Calculated properties

YHg (R-3m) by PET-OMat-S (machine-learned potential) -> cell volume per atom 28.1 Å³ per atom [experiment: YHg (Pm-3m): volume = 24.96 Å³/atom (diffraction)]
Sn3SSe2 (P-3m1, No. 164), 1.5 GPa by MACE-MPA-0 (machine-learned potential) -> lowest optical phonon frequency at Γ (imaginary shown as negative) 54.33 cm^-1
zinc-blende Si0.5Ge0.5, biaxially strained by -0.5% in the (001) plane by MACE-MPA-0 (machine-learned potential) -> cell volume per atom 21.6 Å³ per atom
Fe2CoNi (P2/m, No. 10) by LDA (VWN) -> net spin moment 1.83 μB/atom
MoReTe4 (P-6m2, No. 187) by GGA-PBEsol -> net spin moment 0.08 μB/atom
titania (TiO2) (P3121, No. 152), +0.75% uniaxial deformation along [0001] by GGA-PBE -> unit-cell parameter a 5.733 Å, lattice constant c 6.367 Å, density 2.195 g/cm^3, avg. NN distance r_NN 1.821 Å, distance from oxygen to the closest atom in its first coordination shell 1.821 Å, longest O bond length in the first coordination shell 1.821 Å [experiment: unstrained TiO2 (rutile, P42/mnm): density = 4.17 g/cm³]
Ta5TiC6 (Cmmm, No. 65), +0.75% uniaxial deformation along [100] by GGA-PBEsol -> E_strained − E_unstrained 1.187 meV/atom, stress along the uniaxial loading direction (positive for tension) 4.904 GPa
wurtzite indium(III) arsenide (P63mc, No. 186) by GFN1-xTB (tight binding) -> modulus of rigidity (Hill average) 14.87 GPa, Hill-averaged Young's modulus 40.79 GPa, C11 73.61 GPa, C12 44.10 GPa, C13 37.64 GPa, C33 90.81 GPa [experiment: InAs (F-43m): Young's modulus = 74 GPa; InAs (zincblende, F-43m): shear modulus = 31.4 GPa (isotropic polycrystal average)]
GaAl2BN4 (Pmm2) by HSE06@PBE -> theoretical lowest direct bandgap 3.563 eV
LiSbTe2 (R-3m) by GGA-PBEsol -> cell volume per atom 27.4 Å³ per atom
HfZrSe4 (P-4m2) by PBE0 -> theoretical lowest direct bandgap 1.793 eV
ZrGeSi2O8 (C2, No. 5), biaxially strained by -1.5% in the (100) plane by HSE06@PBE -> theoretical bandgap 6.30 eV